First-principles data

We ran GGA-PBEsol on the Ru₂PtNi (112̄0) surface (P3m1, No. 156) (6.7 Å film) and found that its γ_surf is 2.98 J m-2.

We ran r²SCAN on MgBiSbO₆ (P4₂nm, No. 102) (remark: doubtful) and found that its Hill-averaged shear modulus G_H is 86.30 GPa, its Hill Young's modulus E_H is 219.8 GPa, its isotropic Poisson ratio (VRH) is 0.273, its longitudinal acoustic velocity (polycrystalline average) is 6.305 km s⁻¹, its polycrystalline transverse sound velocity is 3.521 km s⁻¹ and its elastic Debye temperature θ_D is 510.4 K.

When the IrNi₂Cu (110) surface (Pmmm, No. 47) (6.4 Å film) is calculated with GGA-PBE, the WF is 5.13 eV.

When the neutral H interstitial (Hᵢ) in Zn₂SiO₄ (I4̄2d, No. 122) (28-atom cell, from the pure elements) is calculated with MACE-MPA-0+D3(BJ) (machine-learned potential), the E_f is 0.49 eV.

We ran GGA-PBEsol on the neutral vacancy (VFe) in bcc Fe (Im3̄m, No. 229) (32-atom cell) and found that its density of states N(E) averaged over approximately E_F ± 0.4 eV is 1.020 states/eV per atom, its spin polarization near E_F is 27.39 %, its total magnetic moment per cell is 65.35 μ_B and its largest local magnetic moment (spin contribution) is 2.231 μ_B.

We ran GGA-PBEsol on the GdY₂N₃ (112̄0) surface (P3̄m1, No. 164) (5.2 Å film) and found that its largest local magnetic moment (spin contribution) is 6.833 μ_B.

When a neutral Sr vacancy defect (VSr) (6-fold site) in Sr₂SnS₄ (Ama2, No. 40) (28-atom cell) is calculated with GGA-PBE, the total magnetic moment per cell is 2 μ_B and the largest local magnetic moment (spin contribution) is 0.280 μ_B.

When MgZn₃O₄ (P3m1, No. 156) is calculated with GGA-PBEsol, the cell volume per atom is 11.9 Å³ per atom.

When the (11-20) surface of FePt (R-3m) (8.1 Å film) is calculated with WC, the net magnetic moment μ is 1.68 μB/atom.

When the (110) surface of Ga3P2As (Cmc21) (3.8 Å film) is calculated with GGA-PBEsol, the theoretical smallest valence-to-conduction band gap at the same k-point is 2.081 eV.

We ran PET-OMAD-S (machine-learned potential) on MgO (Fm-3m) and found that its cell volume per atom is 9.4 Å³ per atom. As measured, it has a volume of 9.28 Å³/atom (77 K, diffraction).

We ran GGA-PBEsol on the (110) surface plane of TiO₂(B) (10.7 Å film) and found that its valence band maximum below the vacuum level is 7.34 eV. Measurements on TiO2 (P42/mnm) find an ionisation energy of 8.2 eV ((110) face).

We ran MACE-MPA-0 (machine-learned potential) on the tetragonal gamma-LiAlO₂ (001) surface (7.8 Å film) and found that its γ_surf is 1.56 J m-2.

When the MoRuP (101̄0) surface (P6̄2m, No. 189) (15.7 Å film) is calculated with r2SCAN+rVV10, the density of states N(E) averaged over approximately E_F ± 0.2 eV is 0.845 states/eV per atom.

We ran PBEsol+D3(BJ) on the neutral H interstitial (Hᵢ) in SnSi₄C₅ (P3m1, No. 156) (40-atom cell, from the pure elements) (remark: doubtful: it includes the strain energy of another functional's geometry) and found that its E_f is 1.57 eV.

We ran GGA-PBE on MnFe₆ (C2/m, No. 12) (remark: doubtful) and found that its net magnetic moment μ is 0.96 μB/atom.

We ran r²SCAN on the ilmenite-type CdTiO₃ (101̄1) surface (8.7 Å film) and found that its EA is 3.20 eV.

When CdZn₃O₄ (Cm, No. 8) is calculated with GGA-PBE, the mean Cd–neighbor distance (4 nearest neighbors) is 2.191 Å.

We ran PBE+D3 on the AlN (110) surface (F4̄3m, No. 216) (15.5 Å film) and found that its valence band maximum below the vacuum level is 5.60 eV. In experiments on AlN (P63mc), the ionisation energy is 9.5 eV (air-exposed epitaxial film, unchanged after sputter and anneal, synchrotron ARUPS).

We ran r²SCAN on a Cd substitutional (CdIn) in face-centered tetragonal In (1 in 27) and found that its lattice parameter a is 3.414 Å, its c lattice constant is 4.470 Å, its average nearest-neighbor distance at the 12-coordinate dopant site is 3.305 Å and its ΔV_atom/V_atom is -0.550 %.

We ran r²SCAN on the GaAlP₂ (010) surface (Pmc2₁, No. 26) (13.3 Å film) and found that its γ_surf is 0.94 J m-2.

We ran PET-OMAD-S (machine-learned potential) on the VMoC₂ (101̄0) surface (R3̄m, No. 166) (5.2 Å film) and found that its γ_surf is 2.93 J m-2.

When a neutral Se vacancy defect (VSe) (site 1 of 2) in Mo₂SSeTe₂ (P3m1, No. 156) (36-atom cell, from the pure elements) is calculated with MACE-MPA-0 (machine-learned potential) (remark: doubtful: it includes the strain energy of another functional's geometry), the E_f is 2.44 eV.

When Cu substituting for Ni in ScNi2 (Fd-3m) (25% Cu) is calculated with DFT-LDA, the density of states N(E) averaged over approximately E_F ± 0.4 eV is 0.641 states/eV per atom.